Simulation summary

At the DFT-PBEsol level, TiAg [Fd-3m] (remark: doubtful: the cell isn't fully relaxed) shows a mean atomic volume of 17 Å³/atom. In the lab, TiAg (P4/mmm) shows a volume of 17.17 Å³/atom (diffraction).
According to CHGNet 0.3.0 (machine-learned potential), Ti3Co2PtSi3 [Cm] (+3% uniaxial strain along [001]) has a mean atomic volume of 15 Å³/atom.
At the DFT-PBEsol level, Rb2SiSb2 [Ibam] (+1% biaxial strain in the (010) plane) shows a mean atomic volume of 39 Å³/atom.
According to PET-MAD-S 1.6+D3(BJ) (machine-learned potential), stibnite Sb2S3 [Pnma] has a mean atomic volume of 25 Å³/atom. When Sb2S3 (Pnma) is measured, the volume is 24.25 Å³/atom (173 K, diffraction).